{"formula": "AgAuSn", "sg": "I4mm", "xc": "AM05", "ΔHf [eV atom⁻¹]": -0.09}
{"formula": "RbK2CuSe2", "sg": "I4/mmm", "xc": "B3LYP", "calculated energy gap [eV]": 2.96}
{"formula": "GdCuO2", "sg": "P63/mmc", "case": "at p = 4.5 GPa", "xc": "HSE", "frequency of the lowest Γ-point optical mode (negative values denote imaginary frequencies) [cm-1]": 25.03}
{"formula": "ordered Ba0.5Sr0.25Ca0.25Te", "sg": "Cmmm", "xc": "PBEsol+D3(BJ)-ATM", "ε∞ (isotropic average)": 6.650, "directionally averaged long-wavelength refractive index": 2.579}
{"formula": "CaYCuZn", "sg": "F-43m", "xc": "r2SCAN+rVV10", "density of states N(E) averaged over approximately EF ± 0.2 eV [states/eV per atom]": 0.619, "average Fermi velocity [10⁵ m/s]": 4.999}
{"formula": "hexagonal MgB2", "xc": "PET-OMat-S (machine-learned potential)", "cell volume per atom [Å³/atom]": 9.6, "experiment": "volume = 9.68 Å³/atom (diffraction)"}
{"formula": "NiSnO3", "sg": "R3c", "xc": "PBEsol+SOC", "remark": "not the ground state", "maximum atom-resolved spin moment [μ_B]": 1.547, "maximum absolute site-resolved orbital moment m_orb [μ_B]": 0.134}
{"formula": "Ba2ScO3F", "sg": "P4/nmm", "case": "-0.8% uniaxial strain along [001]", "xc": "r2SCAN+SOC", "strain energy [meV atom⁻¹]": 0.346, "axial stress under uniaxial loading (tensile positive) [GPa]": -0.845}
{"formula": "Ba3Sc2ZrSO8", "sg": "C2/m", "xc": "GGA-PBEsol", "polycrystalline shear wave velocity [km s⁻¹]": 3.287, "elastic Debye temperature θD [K]": 439.7}
{"formula": "TiNbB4", "sg": "Pmmm", "case": "1 + 1 superlattice", "xc": "GGA-PBEsol", "density of states N(E) averaged over approximately EF ± 0.4 eV [states/eV per atom]": 0.245, "polarization-averaged intraband plasma energy [eV]": 6.657, "ρ × λ (directional average) [10⁻¹⁶ Ω m²]": 8.739}
{"formula": "Au2ZnSnSTe3", "sg": "Cm", "xc": "HISS", "remark": "doubtful", "calculated direct band gap [eV]": 0.213}
{"formula": "LaRuGa5", "sg": "P4/mmm", "xc": "WC", "remark": "doubtful", "density of states N(E) averaged over approximately EF ± 0.2 eV [states/eV per atom]": 0.349}
{"formula": "ordered ScTe0.5Se0.5", "sg": "P-6m2", "case": "+3% [0001] uniaxial strain", "xc": "WC", "density of states N(E) averaged over approximately EF ± 0.2 eV [states/eV per atom]": 0.790, "average Fermi velocity [10⁵ m/s]": 2.827}
{"formula": "SrCa2Au3", "sg": "P4/mmm", "xc": "HSE", "frequency of the lowest Γ-point optical mode (negative values denote imaginary frequencies) [cm-1]": 41.97}
{"formula": "Sr4OSe3", "sg": "R-3m", "xc": "HSE", "calculated energy gap [eV]": 3.02}
{"formula": "CuNi3", "sg": "Fmmm", "xc": "MS0", "density of states N(E) averaged over approximately EF ± 0.4 eV [states/eV per atom]": 0.745, "spin polarization P close to the Fermi level [%]": -58.59, "maximum atom-resolved spin moment [μ_B]": 0.780}